First-principles data

Formula	Space group	System	Functional	Remark	Result	experiment
MoNiO4	Cmcm	-	r2SCAN	-	reciprocal of the direction-averaged inverse hole effective mass 1.543 m_e; largest local spin magnetic moment μ_spin 1.672 μ_B	MoNiO4 (C2/m): ordered moment 1.62 μB (for Ni, 1.5 K, neutron powder diffraction)
Pb4Ca2TeSe3S2	Pmm2	-	PBEsol	-	reciprocal of the direction-averaged inverse hole effective mass 0.135 m_e; median energy of optical excitations 3.096 eV; energy of mixing ΔE_mix (reference states: Ca2Pb4Te3Se3 and Ca2Pb4Se3S3, both in space group Pmmm) -0.391 meV atom⁻¹	-
LaFI2	P63/mmc	-	r²SCAN+D3(BJ)	-	reciprocal of the direction-averaged inverse hole effective mass 0.794 m_e	-
PtHgCl6	C2/m	-	SCAN+rVV10	-	reciprocal of the direction-averaged inverse hole effective mass 1.761 m_e	-
Mg2PbF6	P-31m	-	r2SCAN	doubtful	reciprocal of the direction-averaged inverse hole effective mass 1.240 m_e	-
GeSe	R-3m	2D form, 1-layer-thick film	LDA (VWN)	doubtful	reciprocal of the direction-averaged inverse hole effective mass 1.637 m_e	-
AlY3La4O12	P-1	-	PBEsol	doubtful	reciprocal of the direction-averaged inverse hole effective mass 2.339 m_e	-
LaFCl2	Cmcm	-	r2SCAN	-	reciprocal of the direction-averaged inverse hole effective mass 1.335 m_e	-